DFT results

compound & symmetry & system & theory & cell volume per atom [A^3/atom] & experiment \\
\hline
ordered In$_{0.5}$Ga$_{0.5}$Se & I222, orthorhombic & - & DFT-PBE & 27 & - \\
PdPtGeSi & Pm, monoclinic & - & PET-MAD-S 1.6 (machine-learned potential) & 16 & - \\
PtSe & P6$_{3}$/mmc, hexagonal & - & PET-MAD-S 1.6 (machine-learned potential) & 19 & - \\
GeTe & P6$_{3}$mc, hexagonal & - & DFT (LDA) & 32 & GeTe (Fm-3m): volume 27.16 Å³/atom (diffraction) \\
L12 PtAu3 & Pm-3m & +1% uniaxial strain along [111] & DFT-PBEsol & 17 & - \\
GaSb & - & +3% strain applied along the [001] axis & PBE+D3(BJ) & 30 & - \\
TiTaSi$_{2}$ & R$\bar{3}$m, rhombohedral & +2% (0001) biaxial strain & DFT-PBE & 17 & - \\
purple plague (AuAl$_{2}$) & - & -0.75% strain applied along the [001] axis & PET-OMat-S (machine-learned potential) & 18 & unstrained AuAl2 (Fm-3m): volume 18.00 Å³/atom (diffraction) \\